First-principles data

Pd3GaBiS2 in R-3m (+1.5% biaxial strain in the (10-10) plane) was studied in DFT (PBEsol), where its density of states within about 0.2 eV of the Fermi level equals 0.424 states/eV per atom. Within DFT (PBEsol), Pb$_2$SnHfO$_6$ in R3m, #160 is found to have an electron effective mass of 0.35 electron masses. Hf$_2$ZrVSe$_8$ in P-3m1, #164 was studied in r2SCAN meta-GGA, where its density of states within about 0.4 eV of the Fermi level equals 0.255 states/eV per atom, its spin polarisation near the Fermi level equals 59.51 % and its largest spin moment on one atom equals 1.423 μB. In$_3$GaP$_4$ in P-4m2, #115 was studied in GFN1-xTB (tight binding), where its lowest optical phonon at the zone centre (negative if imaginary) equals 52.12 cm⁻¹. Mn$_6$MgInC$_2$ in Fm-3m, #225 (non-spin-polarized) was studied in DFT (PBEsol), where its theoretical band gap equals 0.00 eV. Within DFT (PBE), HFeSe$_2$ in Pnnm, #58 ((001) in-plane biaxial strain of -2%) (remark: doubtful) is found to have a density of states within about 0.2 eV of the Fermi level of 0.374 states/eV per atom and a spin polarisation near the Fermi level of 12.18 %. cubic BaFeO3 in Pm-3m was studied in DFT (PBE), where its magnetic moment equals 0.74 μB per atom. Measurements on BaFeO3 (Pm-3m) find a saturation moment per atom of 0.7 μB (cubic perovskite, powder, in a saturating field, magnetisation). Within DFT (PBE), wurtzite GaSb in P6$_3$mc, #186 (uniaxially strained by -1.5% along [11-20], zero transverse strain) (remark: doubtful: the gap is so narrow that the bands may be crossed or inverted) is found to have a theoretical smallest direct gap of 0.082 eV. In the lab, GaSb (P63mc) shows a band gap of 0.84 eV (nanostructure, monochromated valence EELS onset). Within PET-OMAD-S (machine-learned potential), Y$_2$InGaO$_6$ in P-6m2, #187 ((0001) in-plane biaxial strain of +2%) is found to have an energy relative to the unstrained cell of 6.751 meV/atom and a mean in-plane stress, positive in tension of 3.942 GPa. InGa$_2$Sb$_3$ in Cm, #8 (Cm ordering, 44% unlike pairs) was studied in LAK, where its theoretical band gap equals 0.17 eV. Au$_2$ClBr in P4/mmm, #123 was studied in WC, where its mean Fermi velocity equals 2.391 10⁵ m/s. InGaN$_2$ in P3m1, #156 (-0.5% axial strain in the [0001] direction) was studied in GFN1-xTB (tight binding), where its energy relative to the unstrained cell equals 0.176 meV/atom and its uniaxial stress, positive in tension equals -0.721 GPa. Within r2SCAN+rVV10, double perovskite Ba$_2$FeWO$_6$ in Fm-3m, #225 ((001) in-plane biaxial strain of +2%) is found to have a magnetic moment of 0.40 μB per atom. cubic perovskite CaSnO$_3$ was studied in DFT (PBE) (remark: without LO-TO splitting), where its highest zone-center phonon equals 677 cm⁻¹. Within DFT (PBEsol), WReO$_6$ in P4/mmm, #123 (12 GPa) is found to have a change in volume of -4.231 %. Within r2SCAN meta-GGA, Co$_3$Cu$_3$Al$_2$ in Fmmm, #69 (remark: doubtful: it includes the strain energy of another functional's geometry) is found to have a formation energy of -0.13 eV per atom. Within DFT (PBE), beta-Si3N4 in P63/m (+1.5% biaxial strain in the (0001) plane) is found to have a volume of 10.9 Å³ per atom. When unstrained Si3N4 (P63/m) is measured, the volume is 10.40 Å³/atom (295 K, diffraction). ZrSi2N4 in R3m was studied in PET-OMAD-S (machine-learned potential), where its volume equals 10.2 Å³ per atom. Ag2CuGe in P3m1 (at 5 GPa) was studied in DFT-LDA (remark: doubtful: the k-mesh, or the interpolation on it, may be too coarse), where its density of states within about 0.2 eV of the Fermi level equals 0.329 states/eV per atom and its mean Fermi velocity equals 9.039 10⁵ m/s. Within DFT-LDA, a 2D slab of ZrS$_2$ (in-plane uniaxial ε = +1.2%, ⊥ shortest lattice translation) is found to have a lowest optical phonon at the zone centre (negative if imaginary) of 158.0 cm⁻¹. Y2In3GaP6 in Pmm2 (at 4 GPa) was studied in DFT (PBEsol), where its density of states within about 0.4 eV of the Fermi level equals 0.329 states/eV per atom. CuCo6 in Cmcm was studied in DFT (PBEsol), where its density equals 9.059 g/cm³, its mean distance to the nearest neighbour equals 2.289 Å, its lattice constant a equals 6.926 Å, its lattice constant b equals 5.661 Å, its lattice constant c equals 7.800 Å and its mean distance from the Cu site to its 10 nearest neighbours equals 2.351 Å. Within WC, CoAl$_3$ in P4/mmm, #123 ((001) in-plane biaxial strain of +0.8%) is found to have a theoretical band gap of 0.00 eV. CdSnSiGeO7 in P1 (-1.2% uniaxial strain along [010]) was studied in r2SCAN meta-GGA, where its theoretical band gap equals 3.07 eV. BaVO$_2$S in Pmm2, #25 (+2.25% axial strain in the [010] direction) was studied in rev-vdW-DF2, where its theoretical band gap equals 0.00 eV. Within PBE+U, EuB$_2$Se$_4$ in R-3, #148 is found to have a volume of 26.8 Å³ per atom. cubic perovskite PbSnO$_3$ was studied in DFT (PBEsol), where its shear modulus (Hill average) equals 86.35 GPa, its Young's modulus (Hill average) equals 220.1 GPa, its elastic constant C11 equals 293.4 GPa, its elastic constant C12 equals 97.55 GPa and its elastic constant C44 equals 79.38 GPa. Within r2SCAN meta-GGA, LiTl$_2$VF$_6$ in C2/c, #15 is found to have a theoretical gap between filled and empty bands at the mesh's k-points, which can be wider than the band gap (0 if under 0.1 eV) of 1.03 eV. RuAl$_2$B$_6$ in R-3m, #166 was studied in MACE-MPA-0 (machine-learned potential), where its volume equals 8.4 Å³ per atom. Within DFT (PBEsol), a 2D slab of Nb$_3$S$_4$Se$_2$ (remark: doubtful) is found to have a work function of 5.81 eV. FeNi$_2$O$_4$ in Fd-3m, #227 ((001) in-plane biaxial strain of -0.8%) was studied in DFT (PBE) (remark: doubtful), where its density of states within about 0.4 eV of the Fermi level equals 0.810 states/eV per atom, its energy relative to the unstrained cell equals 0.460 meV/atom and its mean in-plane stress, positive in tension equals -1.060 GPa. PbSeO$_4$ in C2/c, #15 was studied in DFT (PBE) (remark: doubtful: it includes the strain energy of another functional's geometry), where its formation energy equals -0.87 eV per atom. In experiments on PbSeO4 (P21/c), the formation enthalpy is -609.2 kJ/mol, or -1.052 eV/atom (298 K).